lutetium mononitride (space group Fm-3m) by WC => density of states within about 0.2 eV of the Fermi energy 0.038 states/eV per atom
H12CuGeN2O6 (space group P-1), on the lattice of H12CuSnN2O6 by hybrid DFT (HSE06) => magnetic moment 0.05 μB per atom
TaNb3VN5 (space group Cm), -2.4% biaxial strain in the (001) plane by PET-OMat-S (machine-learned potential) => strain energy per atom 27.49 meV per atom, mean in-plane stress σ_∥ (positive = tensile) -17.89 GPa
β-Y2Si2O7 (space group C2/m), +1.12% shear strain between [010] and [100] by DFT (r2SCAN) (remark: doubtful: it includes the strain energy of another functional's geometry) => strain energy per atom 0.272 meV per atom
CuZnH3 (space group Pm-3m), under an applied pressure of 3 GPa by r2SCAN+D3(BJ) => total DOS at the Fermi energy 0.170 states/eV per atom
Ba3N (space group P6_3/mcm) by AM05 => density of states within about 0.2 eV of the Fermi energy 0.593 states/eV per atom
elemental silicon-III, +2% isotropic strain within the (001) plane by RPBE => atomic volume 19.4 Å³ per atom; vs measured: unstrained Si (Ia-3): volume 18.26 Å³/atom (diffraction)
RbNbF3 (space group Pm-3m) by rSCAN => density of states within about 0.2 eV of the Fermi energy 1.240 states/eV per atom